Computed values

At the hybrid DFT (HSE06) level, an As-for-S substitution (AsS) (5-fold site) in LaYS3 (lanthanum yttrium sulfide) in P2_1/m, monoclinic (1/24 substitution) shows an a of 7.922 Å, a b lattice parameter of 4.021 Å, a length of lattice vector c of 7.940 Å, a ⟨d⟩ from the doped site to its 5 NNs of 2.998 Å and a volume change per atom of 0.690 %.

According to DFT (r2SCAN), Fe2YO4 in P2/m, monoclinic has an a of 5.968 Å, a b lattice parameter of 3.506 Å and a length of lattice vector c of 8.537 Å.

At the DFT (r2SCAN) level, Zn4HgMg3Te8 in P3m1, trigonal shows an a of 4.443 Å and a length of lattice vector c of 29.36 Å.

At the DFT (r2SCAN) level, Sn substituting for P in Cd2GeSiP4 in I-4 (1 in 20) shows an a of 5.760 Å, a length of lattice vector c of 10.73 Å, a ⟨d⟩ from the doped site to its 4 NNs of 2.665 Å and a volume change per atom of 1.901 %.

According to DFT (r2SCAN), In3NiMg3Ge2 in P-62m, hexagonal has an a of 7.198 Å, a length of lattice vector c of 3.957 Å, a density of 5.811 g cm⁻³, a mean nearest-neighbour (NN) spacing of 2.728 Å and a shortest interatomic distance d_min of 2.668 Å.

At the DFT (r2SCAN) level, NbO-type molybdenum mononitride shows an a of 4.098 Å, a density of 7.959 g cm⁻³, a mean nearest-neighbour (NN) spacing of 2.049 Å and a mean nearest-neighbour (NN) distance of molybdenum for a coordination number of 4 of 2.049 Å. In experiments on MoN (phase not stated), the density is 9180 kg/m³.

At the DFT (r2SCAN) level, a Hg-for-Au substitution (HgAu) (site 3 of 4) in Au8Pd3 in C2/m, monoclinic (1/24 substitution) shows an a of 9.062 Å, a b lattice parameter of 4.104 Å, a length of lattice vector c of 10.29 Å, a ⟨d⟩ from the doped site to its 12 NNs of 2.888 Å and a volume change per atom of 0.492 %.

According to hybrid DFT (HSE06), Cs3GaF6 in R-3 has an a of 6.782 Å and a length of lattice vector c of 15.97 Å.

According to hybrid DFT (HSE06), inverse trirutile Cr2WO6 in P42/mnm (remark: not the ground state) has an a of 4.573 Å, a length of lattice vector c of 8.875 Å, a density of 6.868 g cm⁻³, a mean nearest-neighbour (NN) spacing of 1.919 Å and a shortest interatomic distance d_min of 1.896 Å. In experiments on Cr2WO6 (P42/mnm), a = 4.579 Å (295 K, synchrotron powder XRD) and the density is 6680 kg/m³, or 6.68 g/cm³.

At the DFT (r2SCAN) level, ZnFeLa2C in P4/mmm, tetragonal shows an a of 5.342 Å and a length of lattice vector c of 3.662 Å.

At the DFT (r2SCAN) level, a Ga-for-Si substitution (GaSi) in Ag2SiSeTe2 in Cm, monoclinic (1/6 substitution) shows an a of 7.530 Å, a b lattice parameter of 13.05 Å, a length of lattice vector c of 6.958 Å, a ⟨d⟩ from the doped site to its 4 NNs of 2.543 Å and a volume change per atom of 0.212 %.

According to DFT (PBEsol), a Co-for-Pd substitution (Co_Pd) in Ni4PdV in F-43m, cubic (1/4 substitution) has an a of 6.484 Å, a ⟨d⟩ from the doped site to its 16 NNs of 2.687 Å and a volume change per atom of -0.992 %.

At the DFT (r2SCAN) level, Ga substituting for B (6-fold site) in Ru2B3 in P63/mmc (1 in 24) shows an a of 2.933 Å, a length of lattice vector c of 12.90 Å, a ⟨d⟩ from the doped site to its 6 NNs of 2.333 Å and a volume change per atom of 2.694 %.

According to DFT (r2SCAN), Sc6AsS5 in C2/m, monoclinic has an a of 6.439 Å, a b lattice parameter of 11.14 Å, a length of lattice vector c of 6.440 Å, a density of 3.849 g cm⁻³, a mean nearest-neighbour (NN) spacing of 2.616 Å and an angle between the a and c axes of the conventional cell of 109.5 °.

At the DFT (r2SCAN) level, an In-for-Al substitution (InAl) (site 3 of 5) in TiAl3 (titanium trialuminide) in I4/mmm, tetragonal (dopant: In, 4.17%) shows an a of 3.875 Å, a length of lattice vector c of 33.74 Å, a ⟨d⟩ from the doped site to its 12 NNs of 2.871 Å and a volume change per atom of 1.517 %.

According to DFT (PBEsol), Fe2Se3 (iron(III) selenide) in R-3c, rhombohedral has an a of 6.105 Å, a length of lattice vector c of 14.47 Å, a density of 7.437 g cm⁻³, a mean nearest-neighbour (NN) spacing of 2.345 Å and a mean nearest-neighbour (NN) distance of selenium for a coordination number of 4 of 2.353 Å.

According to DFT (r2SCAN), a Ni-for-Au substitution (NiAu) in GaAu in Pnma, orthorhombic (1/16 substitution) has an a of 6.073 Å, a b lattice parameter of 3.603 Å, a length of lattice vector c of 6.358 Å, a ⟨d⟩ from the doped site to its 10 NNs of 2.722 Å and a volume change per atom of -1.966 %.

At the DFT (r2SCAN) level, a Hf-for-Nb substitution (HfNb) in Cu4RhNb in F-43m, cubic (1/4 substitution) shows an a of 6.743 Å, a ⟨d⟩ from the doped site to its 16 NNs of 2.844 Å and a volume change per atom of 0.722 %.

At the DFT (r2SCAN) level, La2PtAl3 in R-3m shows an a of 5.667 Å and a length of lattice vector c of 13.70 Å.

At the DFT (r2SCAN) level, Ta substituting for Mo (8-fold site) in Nb3WMo4 in P4/mmm (25% Ta) shows an a of 3.210 Å, a length of lattice vector c of 13.00 Å, a ⟨d⟩ from the doped site to its 8 NNs of 2.853 Å and a volume change per atom of 1.860 %.

According to hybrid DFT (HSE06), Fe substituting for Al in AlSb in F-43m (1 in 27) has an a of 6.168 Å, a ⟨d⟩ from the doped site to its 4 NNs of 2.654 Å and a volume change per atom of -0.061 %.

According to DFT (r2SCAN), Sn substituting for Si in orthorhombic ZnSiN2 in Pna21 (1 in 8) has an a of 5.314 Å, a b lattice parameter of 6.308 Å, a length of lattice vector c of 5.080 Å, a ⟨d⟩ from the doped site to its 4 NNs of 2.014 Å and a volume change per atom of 3.571 %.

At the DFT (r2SCAN) level, Fe substituting for Ir in CaIr2Ge2 in I4/mmm (1 in 10) shows an a of 4.152 Å, a length of lattice vector c of 10.31 Å, a ⟨d⟩ from the doped site to its 4 NNs of 2.342 Å and a volume change per atom of -0.865 %.

At the DFT (PBEsol) level, a (100)-oriented film of SnScSr (roughly 7 angstroms thick, using the ordered phase's crystallographic axes) shows an a of 4.772 Å, a b lattice parameter of 8.030 Å, a mean nearest-neighbour (NN) spacing of 3.066 Å and a thickness between the outermost atoms of 4.702 Å.